Computed values

formula, space group, system, expt., theory, remark, result
hcp Sc, "P6_3/mmc, No. 194", -, -, DFT-PBE, -, lowest optical phonon at the zone centre (negative if imaginary) 131.5 cm⁻¹
TaMo, "Pm-3m, No. 221", -, -, AM05, -, formation energy -0.2 eV/atom
Cs4ICl3, Im-3m, -, -, DFT (LDA), -, longitudinal speed of sound in a polycrystal 2.870 km/s; transverse speed of sound in a polycrystal 1.638 km/s; elastic Debye temperature 166.1 K
YCdPb, "F-43m, No. 216", -, -, DFT-PBEsol, without LO-TO splitting, highest zone-center phonon frequency 152 cm-1
zinc-blende ZnSe, F-43m, +2% uniaxial strain along [111], unstrained ZnSe (F-43m): band gap = 2.8 eV (0 K), LDA+SOC, -, theoretical smallest direct gap 0.885 eV
calcite-type CdCO3, -, at a pressure of 6 GPa, -, DFT-PBEsol, -, change in volume -5.449 %
zinc-blende SiGe, F-43m, -, -, DFT-PBEsol, -, transverse speed of sound in a polycrystal 3.815 km/s; elastic Debye temperature 453.7 K
ZnO, F-43m, at 10 GPa, "ZnO (zinc blende, F-43m) at ambient pressure: band gap = 3.27 eV", GLLB-SC, -, theoretical band gap 2.3 eV
CsCl-type ScPt, -, -, volume = 17.48 Å³/atom (diffraction), DFT-PBEsol, -, volume 17 Å³/atom
Hf3ZrN4, P-6m2, -, -, SevenNet-0 (machine-learned potential), -, volume 12 Å³/atom
NbSiC2, "P-4m2, No. 115", -, -, DFT-PBEsol, without LO-TO splitting, highest zone-center phonon frequency 704 cm-1
2H-SnS2, "P-3m1, No. 164", at a pressure of 1.5 GPa, "SnS2 (2H (also labelled 1T), trigonal berndtite, P-3m1) at ambient pressure: C33 = 39 GPa (single crystal, 295 K, rho*v_L^2 from time-domain Brillouin scattering velocity)", PBE+D3(BJ), -, elastic constant C33 48.06 GPa; elastic constant C44 16.74 GPa; Poisson's ratio (Hill average) 0.258
WC-type TaN, -, at a pressure of 12 GPa, TaN (P-6m2) at ambient pressure: volume = 10.78 Å³/atom (diffraction), DFT-PBE, -, volume 11 Å³/atom
zinc-blende BeTe, -, -, -, mBJ, -, hole mass (harmonic mean over directions) 0.325 m_e
delta-AuSn, -, ε_biax = -0.8% in the (11-20) plane, -, DFT-PBEsol, -, "density of states within about 0.2 eV of the Fermi level 0.326 states/eV per atom; mean Fermi velocity 11.44 10⁵ m/s; Drude plasma energy (mean over directions) 7.354 eV; resistivity times mean free path, ρλ (mean over directions) 10.99 10⁻¹⁶ Ω m²; energy relative to the unstrained cell 1.138 meV/atom; mean in-plane stress, positive in tension -1.049 GPa"
fcc La, -, -, bulk modulus = 24.8 GPa (fcc), DFT-r2SCAN, -, bulk modulus 23 GPa
ZrTaB2, "P4/mmm, No. 123", -, -, DFT-PBE, -, volume 13 Å³/atom
Y3AgIr2, "P-3m1, No. 164", -, -, LDA (VWN), -, theoretical band gap 0.0 eV
Hf2NbC2N, "P3m1, No. 156", -, -, DFT-r2SCAN, -, bulk modulus 270 GPa
V, Im-3m, +0.75% biaxial strain in the (110) plane, "unstrained V (Im-3m): plasma energy = 5.29 eV (from infrared Drude fit, optical)", DFT-PBE, -, "density of states within about 0.2 eV of the Fermi level 1.802 states/eV per atom; mean Fermi velocity 3.868 10⁵ m/s; Drude plasma energy (mean over directions) 8.036 eV; resistivity times mean free path, ρλ (mean over directions) 3.513 10⁻¹⁶ Ω m²; energy relative to the unstrained cell 0.769 meV/atom; mean in-plane stress, positive in tension 1.194 GPa"
B19 WIr, "Pmma, No. 51", ε_biax = +1.5% in the (001) plane, -, DFT-PBEsol, -, longest distance from W to its first shell of neighbours 2.798 Å; strain normal to the (001) plane -0.900 %
LiAsF6, "R-3, No. 148", -, -, DFT-PBEsol, -, shear modulus (Hill average) 17.63 GPa; Young's modulus (Hill average) 40.07 GPa; elastic constant C11 35.02 GPa; elastic constant C12 -1.36 GPa; elastic constant C13 14.05 GPa
cubic CdSe, "F-43m, No. 216", ε_biax = +0.8% in the (001) plane, unstrained CdSe (P63mc): volume = 28.05 Å³/atom (diffraction), vdW-DF-cx, -, volume 29 Å³/atom
zinc-blende InP, F-43m, "+2% biaxial strain in the (111) plane, other dimensions held", unstrained InP (F-43m): band gap = 1.42 eV, DFT (LDA), -, theoretical smallest direct gap 0.221 eV
AlB2-type TiB2, "P6/mmm, No. 191", at a pressure of 2.5 GPa, -, DFT-PBE, -, density of states within about 0.2 eV of the Fermi level 0.130 states/eV per atom
GeSi3, "P-4m2, No. 115", ε_biax = +2.4% in the (110) plane, -, DFT-r2SCAN, -, lattice constant a 3.898 Å; lattice constant c 5.618 Å; density 3.055 g/cm³; mean distance to the nearest neighbour 2.394 Å; shortest distance from Ge to its first shell of neighbours 2.419 Å; longest distance from Ge to its first shell of neighbours 2.419 Å
HT-LiCoO2, -, -, -, GW (G0W0 from PBEsol), -, theoretical smallest direct gap 1.891 eV
TeS3, "R-3c, No. 167", -, -, DFT-PBEsol, -, volume 20 Å³/atom
Y3TlZn2, P-3m1, -, -, DFT-PBEsol, -, bulk modulus 67 GPa
hcp Cd, -, -, volume = 21.59 Å³/atom (diffraction), MS2, -, volume 21 Å³/atom
MgCdSe2, "P-4m2, No. 115", -, -, PET-MAD-S 1.6 (machine-learned potential), -, elastic constant C44 24.91 GPa; Poisson's ratio (Hill average) 0.341; longitudinal speed of sound in a polycrystal 3.985 km/s; transverse speed of sound in a polycrystal 1.960 km/s; elastic Debye temperature 217.1 K
Ca2Bi, "I4/mmm, No. 139", -, -, DFT-PBEsol, -, formation energy -0.8 eV/atom